Computed values

Calculations on SrGe(PO$_4$)$_2$ (space group C2/m) with HSE06 yield a calculated smallest direct band-gap energy E$_g$,dir of 6.64 eV and a calculated band gap with SOC of 6.52 eV. With r2SCAN+U, we obtain for Bi$_{16}$CdNi$_7$O$_{48}$ (space group C2/m) a ΔH$_f$ of -1.06 eV/atom. Calculations on RuCu$_3$Si$_8$P$_{12}$ (space group P1) with r²SCAN yield a magnetic moment of 0.00 Bohr magnetons per atom. Calculations on Al27BiP26 (space group F-43m) with B3LYP yield a calculated band gap with SOC of 2.35 eV, a mass density of 2.51 g/cc and a ΔE vs. competing phases of 19 meV/atom. Calculations on AgZnGaTe$_3$ (space group Cm) with the study of doping limits (r2SCAN, against HSE06's band edges) yield an n-type doping limit below the conduction band minimum of 0.33 eV and a p-type pinning energy relative to the VBM of -0.21 eV. With r²SCAN, we obtain for $\mathrm{Ni_{i}}$ in sodium metagallate (space group Pbca) an E$_{bind}$ (single Ni interstitial) of -2.95 eV, a relaxation volume of one Ni interstitial of 9.5 Å^3 and a change in total magnetization of the cell upon insertion of one Ni atom of 0.00 μ_B. With r²SCAN, we obtain for olivine-type Lu$_2$ZnS$_4$ a bulk modulus B of 74 GPa. Calculations on a (11-20) slab of zirconium monotelluride (space group P-6m2) (sites: 1) with RPA, on RPBE's structures yield an adsorption energy ΔE$_{ads}$ of H at the random-phase approximation (RPA) level of -0.49 eV. With an estimate of Ce³⁺'s light (PBEsol ΔSCF and a learned potential's force constants), we obtain for Sr$_3$Sc$_4$O$_9$ (space group R3) (site: Sr1) an estimated ΔE$_{Stokes}$(Ce³⁺) of 0.51 eV and an estimated bandwidth of each component of the Ce³⁺ emission doublet at 300 K of 300 meV. With PBEsol, we obtain for a (02-27) slab of beta-DyAl$_3$ a surface energy per unit area of 1.41 J/m². With r2SCAN+rVV10, we obtain for CuPdSe$_2$ (space group Pmna) a crystal elongation from the Wulff construction of 1.01, a Wulff shape flatness of 1.311, an area fraction of the dominant facet family in the Wulff shape of 35 %, a weighted surface energy of the Wulff shape of 0.63 J/m², a formation energy of a 5 nm nanoparticle of -0.125 eV/atom and an equilibrium morphology sphericity of 0.91. Calculations on InSbS$_4$ (space group P2/m) with HSE06 yield a calculated band gap E$_g$ of 1.12 eV. Calculations on La$_3$Re$_2$O$_9$ (space group P-1) with r²SCAN yield an average volume per atom of 13.9 Å3/atom. In the lab, it shows a volume of 13.81 Å³/atom (diffraction). Calculations on ZrTa$_2$B$_4$ (space group Immm) with r²SCAN yield a bulk modulus B of 278 GPa. Calculations on a (11-20) slab of Zr$_3$O (space group P6$_3$22) with r²SCAN yield a surface energy per unit area of 1.87 J/m². With HSEsol, we obtain for MgCd2Se2S (space group Cmc21) a ΔH$_f$ of -0.99 eV/atom. With r2SCAN+U, we obtain for CaNiP2O7 (space group P-1) a max. atomic moment of 1.75 μ_B, a J$_s$ of 0.00 T and a lowest energy among non-FM spin configurations, referenced to FM of -2 meV per magnetic atom. Calculations on a (3-2-12) slab of Ce$_3$Rh$_4$ (space group R-3) with r²SCAN yield a surface energy per unit area of 1.15 J/m². Calculations on $\mathrm{V_{Ga}}^{×}$ in Ga$_4$GeSb$_2$Te (space group I-42m) with r2SCAN+rVV10 yield a change in total supercell magnetisation on introducing a vacancy of 0.00 μ_B. With G0W0 from r2SCAN, we obtain for cubic double perovskite Ba$_2$YBiO$_6$ a calculated G₀W₀ quasiparticle band gap of 4.42 eV. Calculations on a (0001) slab of elemental ruthenium with r²SCAN yield a r²SCAN adsorption energy of F of -0.404 eV. With HSE06, we obtain for Tl2HgSnTe4 (space group I-42m) a hole Fermi surface complexity factor (HSE06) of 1.3, a HSE06 hole effective mass along the lightest direction of 0.30 mₑ, a HSE06 hole effective mass along the heaviest direction of 1.39 mₑ, a smallest HSE06 direct gap between the top two valence bands near the band edge of 0.57 eV, an assured hole Fermi surface complexity factor (HSE06) of 1.3 and an assured hole density-of-states effective mass (HSE06) of 0.49 mₑ. With r²SCAN, we obtain for Ag7In6 (space group R-3m) a magnetic moment of 0.00 Bohr magnetons per atom. Calculations on interstitial Li in MgHgSeS (space group R3m) with r2SCAN+rVV10 yield a relaxation volume of one Li interstitial of 17.6 Å^3 and a change in total magnetization of the cell upon insertion of one Li atom of 0.00 μ_B.